crystal, symmetry, case, theory, remark, result, measured
Mn₄NbTi₃, #12, -, PET-OMat-S (machine-learned potential), -, volume 13.6 Å³/atom, -
open-framework silicon (Si24), #63, -0.8% uniaxial deformation along [001], r2SCANh, -, computed band gap 1.12 eV, "unstrained Si (open-framework Si24, Cmcm): band gap = 1.3 eV (quasidirect)"
CsAuSe2, P4/mbm, at 1.5 GPa, PBEsol, -, hole mass (harmonic mean over directions) 0.841 m_e, -
Co₂Ca₂O₅, #9, -, r2SCAN, -, net moment 0.00 μB/atom, -
Zn₄MgSe₄Te, #44, -3.6% biaxial (001) strain at constant perpendicular cell length, PBEsol, -, "energy relative to the unstrained cell 27.96 meV/atom; mean in-plane stress, positive in tension -5.397 GPa", -
AlGaSSe2, Imm2, -, PET-OMat-S (machine-learned potential), -, volume 28.5 Å³/atom, -
MgPbSe₂, #26, -, PBEsol, doubtful, hole mass (harmonic mean over directions) 1.371 m_e, -
Ca3LuNP2, Immm, -, PBEsol, -, shear modulus (Hill average) 53.18 GPa; Young's modulus (Hill average) 128.9 GPa; Poisson's ratio (Hill average) 0.212; longitudinal speed of sound in a polycrystal 5.906 km/s; transverse speed of sound in a polycrystal 3.570 km/s, -
ilmenite NiTiO3, R-3, -2% uniaxial strain along [0001], rigid-ion Morse (force field), -, "energy relative to the unstrained cell 3.368 meV/atom; uniaxial stress, positive in tension -5.195 GPa", -
Hf2CS MAX phase, P63/mmc, -, PET-MAD-S 1.6 (machine-learned potential), -, elastic constant C44 141.1 GPa; Poisson's ratio (Hill average) 0.193; longitudinal speed of sound in a polycrystal 5.473 km/s; transverse speed of sound in a polycrystal 3.375 km/s; elastic Debye temperature 450.9 K, -
In3AlN3P, P3m1, -, PET-OMAD-S (machine-learned potential), -, energy of formation -0.19 eV/atom, -
SmB₅C, #99, +1% biaxial (001) strain at constant perpendicular cell length, PBEsol, -, mean distance to the nearest neighbour 1.805 Å; shortest distance from C to its first shell of neighbours 1.541 Å; longest distance from C to its first shell of neighbours 1.677 Å, -
pyrite-type GeN₂, #205, -, r2SCAN, -, lattice constant a 4.683 Å; density 6.509 g/cm³; mean distance to the nearest neighbour 1.641 Å, a = 4.67 Å
GaSbO4, P2/c, -, PBEsol, -, median energy of the optical transitions 8.502 eV, -
tantalum dioxide, #42, -, LDA+U, -, volume 12.2 Å³/atom, TaO2 (I41/a): volume = 11.31 Å³/atom (diffraction)
Pd₄Ge, #125, -, PBEsol, -, volume 15.3 Å³/atom, -
Al₃Co₂, #139, -, TM, -, volume 12.0 Å³/atom, -
NbS₂H, #160, -, HSE06+D3(BJ), -, computed smallest direct gap 2.614 eV; hole mass (harmonic mean over directions) 1.054 m_e; shear modulus (Hill average) 50.71 GPa; Young's modulus (Hill average) 123.7 GPa; elastic constant C11 271.6 GPa; elastic constant C12 79.33 GPa, -
Co3Ni, R-3m, -, OFR2, doubtful: it includes the strain energy of another functional's geometry, energy of formation 0.01 eV/atom, -
Sn₂ZnNiU₂, #187, +1% biaxial strain parallel to (0001), PBEsol, -, strain normal to the (0001) plane -1.570 %, -
ZnCuCoSr, #160, -, PBEsol+DMFT, -, largest lasting moment of a d shell in the paramagnet 0.588 μB; largest instantaneous moment of a d shell 1.414 μB; mass enhancement of the quasiparticles 1.761, -
C₆H₆N₂O₂Te, #2, pressurized to 2 GPa, rVV10, -, lowest optical phonon at the zone centre (negative if imaginary) 41.85 cm⁻¹, -
NiCo₃Zr₂, #166, +1.5% biaxial (101̄0) strain at constant perpendicular cell length, mBEEF, -, density of states within about 0.2 eV of the Fermi level 1.269 states/eV per atom, -
InBSb₂, #160, -, PET-OMat-S (machine-learned potential), -, shear modulus (Hill average) 15.67 GPa; Young's modulus (Hill average) 42.19 GPa; elastic constant C11 57.88 GPa; elastic constant C12 25.19 GPa; elastic constant C13 50.99 GPa; elastic constant C33 99.38 GPa, -
Ti₆O, #162, -1.2% biaxial strain parallel to (112̄0), r2SCAN, -, lattice constant a 5.071 Å; lattice constant c 4.669 Å; density 4.789 g/cm³; mean distance to the nearest neighbour 2.078 Å; shortest distance from O to its first shell of neighbours 2.071 Å; longest distance from O to its first shell of neighbours 2.094 Å, "unstrained Ti6O (P-31m): a = 5.13, c = 4.74 Å (diffraction)"
MnFePt2Ni4, Pmm2, -, r2SCAN, -, volume 12.4 Å³/atom, -
Ga₃NSb₂, #156, -, OFR2, -, computed band gap 0.00 eV, -
Cu₂Cd₄S₅O, #12, -, HSE06, doubtful: it includes the strain energy of another functional's geometry, energy of formation -0.31 eV/atom, -
InSc₂S, #166, +3% uniaxial deformation along [11̄00], AM05, -, "density of states within about 0.2 eV of the Fermi level 0.501 states/eV per atom; mean Fermi velocity 3.936 10⁵ m/s; energy relative to the unstrained cell 5.284 meV/atom; uniaxial stress, positive in tension 2.744 GPa", -
Sc₂ZnO, #166, -, SevenNet-l3i5 (machine-learned potential), doubtful: it relaxed to a cell whose proportions differ from the given one's by over 8%, volume 16.2 Å³/atom, -
Ti2MnRu3, P4/mmm, -, PBEsol, -, density 9.141 g/cm³; mean distance to the nearest neighbour 2.606 Å; lattice constant a 3.037 Å; lattice constant c 8.937 Å; mean distance from the Ti site to its 14 nearest neighbours 2.796 Å, -
MnCu4S5, I-4, +2% biaxial strain in the (001) plane, r2SCAN, doubtful: the smearing may have much effect on the result, net moment 0.11 μB/atom, -